Computed values

[GGA-PBE] Cu2O in Pn-3m, +2.4% biaxial strain in the (110) plane, other dimensions held (remark: without LO-TO splitting): maximum zone-center phonon frequency (no LO-TO splitting) = 563 1/cm [experiment: unstrained Cu2O (Pn-3m): highest zone-centre phonon = 79 meV (Γ4- (Γ15-) mode)]
[SCC-DFTB (tight binding)] hexagonal diamond Si in P63/mmc, +1.5% biaxial strain in the (0001) plane (remark: without LO-TO splitting): maximum zone-center phonon frequency (no LO-TO splitting) = 501 1/cm [experiment: unstrained Si (4-layer polytype, P63/mmc): highest zone-centre phonon = 516 cm⁻¹ (powder, Raman at room temperature)]
[GGA-PBE] Zn2SSe in P3m1, no. 156 (remark: without LO-TO splitting): maximum zone-center phonon frequency (no LO-TO splitting) = 316 1/cm
[GFN1-xTB (tight binding)] α-titanium, uniaxial strain ∥ [1-100]: +1.5% (remark: without LO-TO splitting): maximum zone-center phonon frequency (no LO-TO splitting) = 306 1/cm
[GGA-PBE] CsAu3Se2 in P-3m1 (remark: without LO-TO splitting): maximum zone-center phonon frequency (no LO-TO splitting) = 232 1/cm
[GGA-PBEsol] In3GaSe4 (indium gallium selenide) in I-42m, no. 121, lattice fixed to that of In3GaTe4 (remark: without LO-TO splitting): maximum zone-center phonon frequency (no LO-TO splitting) = 232 1/cm
[GGA-PBE] In2GaPSb2 in P3m1, no. 156 (remark: without LO-TO splitting): maximum zone-center phonon frequency (no LO-TO splitting) = 286 1/cm
[RPBE] Li2PbNP in P4/mmm (remark: without LO-TO splitting): maximum zone-center phonon frequency (no LO-TO splitting) = 566 1/cm
[SevenNet-l3i5 (machine-learned potential)] rock-salt vanadium(III) nitride in Fm-3m, no. 225 (remark: without LO-TO splitting): maximum zone-center phonon frequency (no LO-TO splitting) = 111 1/cm
[bond-order (force field)] CdZnTe2 (cadmium zinc telluride) in R3m, no. 160, -2.25% isotropic strain within the (0001) plane (remark: without LO-TO splitting): maximum zone-center phonon frequency (no LO-TO splitting) = 234 1/cm
[PET-MAD-S 1.6 (machine-learned potential)] InGaS3 in P63/mmc (remark: without LO-TO splitting): maximum zone-center phonon frequency (no LO-TO splitting) = 370 1/cm
[GGA-PBE] Cu2SbBr in R-3m, no. 166 (remark: without LO-TO splitting): maximum zone-center phonon frequency (no LO-TO splitting) = 169 1/cm
[MACE-MPA-0 (machine-learned potential)] Pt3Ni3GeSi2 in Pm, no. 6 (remark: without LO-TO splitting): maximum zone-center phonon frequency (no LO-TO splitting) = 385 1/cm
[GGA-PBEsol] ilmenite zinc tin trioxide, +1.5% isotropic strain within the (0001) plane (remark: without LO-TO splitting): maximum zone-center phonon frequency (no LO-TO splitting) = 589 1/cm
[MACE-MPA-0 (machine-learned potential)] Sc2ReO5 (scandium rhenium oxide) in P4/n, no. 85 (remark: without LO-TO splitting): maximum zone-center phonon frequency (no LO-TO splitting) = 756 1/cm
[PET-OMat-S (machine-learned potential)] intermetallic FeCoPd2 in Cmmm, no. 65 (remark: without LO-TO splitting): maximum zone-center phonon frequency (no LO-TO splitting) = 253 1/cm
[PET-MAD-S 1.6 (machine-learned potential)] GaAlNSb in Cm (remark: without LO-TO splitting): maximum zone-center phonon frequency (no LO-TO splitting) = 836 1/cm
[PBE+D3(BJ)] LiHgP (lithium mercury phosphide) in F-43m, no. 216 (remark: doubtful: the k-mesh, or the interpolation on it, may be too coarse; without LO-TO splitting): maximum zone-center phonon frequency (no LO-TO splitting) = 266 1/cm
[GGA-PBEsol] Pb2ZrTiO6 in P4mm (remark: without LO-TO splitting): maximum zone-center phonon frequency (no LO-TO splitting) = 763 1/cm
[PET-OMat-S (machine-learned potential)] Ta4MoC5 (tantalum molybdenum carbide) in R-3m, no. 166 (remark: without LO-TO splitting): maximum zone-center phonon frequency (no LO-TO splitting) = 637 1/cm
[MACE-MPA-0 (machine-learned potential)] InB2P3 in Imm2, no. 44 (remark: without LO-TO splitting): maximum zone-center phonon frequency (no LO-TO splitting) = 486 1/cm
[MACE-MPA-0 (machine-learned potential)] La2GaScO6 in R-3 (remark: without LO-TO splitting): maximum zone-center phonon frequency (no LO-TO splitting) = 657 1/cm
[MACE-MPA-0 (machine-learned potential)] SnSiS4 in P2, no. 3 (remark: without LO-TO splitting): maximum zone-center phonon frequency (no LO-TO splitting) = 453 1/cm
[PET-OMAD-S (machine-learned potential)] rock-salt ScN in Fm-3m, +2.25% shear strain between [001] and [110] (remark: without LO-TO splitting): maximum zone-center phonon frequency (no LO-TO splitting) = 348 1/cm [experiment: ScN (Fm-3m): highest zone-centre phonon = 340.7 cm⁻¹ (film, spectroscopic ellipsometry)]